First-principles data

Crystal, Space group, Case, Method, Remark, Result, expt.
trigonal ZnHgS2, P3m1, -, Stillinger-Weber (force field), -, lowest zone-center optical phonon frequency (negative if imaginary) 74.48 cm^-1, -
orthorhombic PbBr2, Cmce, +1% equibiaxial strain in (001), rev-vdW-DF2, without LO-TO splitting, top zone-centre optical mode 141 cm^-1, -
rhombohedral Sn2GeSi, R3m, +2.4% equibiaxial strain in (0001), DFT-PBE, -, length of lattice vector a 4.449 Å; c lattice constant 21.04 Å; mass per unit volume 4.669 g/cm³; ⟨dNN⟩ 2.666 Å; shortest Sn nearest-neighbour distance 2.638 Å; longest center-to-vertex distance in the Sn coordination polyhedron 2.712 Å, -
half-Heusler MgLiAs, -, -0.75% [001] uniaxial strain, HSE06@PBE, -, calculated Eg^dir 2.352 eV, -
tetragonal In4Pd3, I4/mmm, -, DFT-PBEsol, -, average DOS within approximately ±0.2 eV of the Fermi level 0.258 states/eV per atom, -
α-MnTe, P63/mmc, -, DFT-HSE06, -, maximum local spin moment 4.459 μ_B, "ordered moment 4.35 μB (single crystal, for Mn, single-crystal neutron diffraction at 90 K)"
hexagonal CuCo, P-6m2, -, EAM (force field), -, volume 11 Å³ per atom, -
tetragonal NbLuO2Se2, P-4m2, P = 2 GPa, DFT-PBE, doubtful, average DOS within approximately ±0.2 eV of the Fermi level 0.270 states/eV per atom, -
monoclinic ZrGe2SiO8, C2, -, DFT-PBE, -, mass per unit volume 3.022 g/cm³; ⟨dNN⟩ 1.722 Å; length of lattice vector a 7.555 Å; b-axis lattice constant 7.513 Å; c lattice constant 7.600 Å; conventional unit cell angle β 90.47 °, -
monoclinic MoWN2, Cc, -, MACE-MPA-0 (machine-learned potential), doubtful, bulk modulus B0 449 GPa, -
WSSe, -, nanosheet, WC, -, calculated Eg^dir 1.691 eV, -
monoclinic ZnGeN2, P21/c, -, DFT-PBEsol, -, volume 12 Å³ per atom, ZnGeN2 (Pna21): volume 11.40 Å³/atom (diffraction)